Hf3AgGa2 [P4/mmm] / r²SCAN+D3(BJ) / formation energy: -0.30 eV/atom
RbTcF6 [Fm-3m], under biaxial strain of +3% in the (110) plane / r²SCAN+rVV10 (remark: doubtful: the average over energy may be far from the value at the Fermi level itself, and can even change the other way) / density of states within about 0.2 eV of the Fermi level: 2.076 states/eV per atom
Cu3Au-type Pd3Sn, under biaxial strain of -1.5% in the (111) plane / PET-OMAD-S (machine-learned potential) / volume: 15.4 Å³/atom; vs expt.: unstrained Pd3Sn (Pm-3m): volume 15.71 Å³/atom (diffraction)
TaMoCSe2 [P3m1] / r²SCAN+D3(BJ) / formation energy: -0.64 eV/atom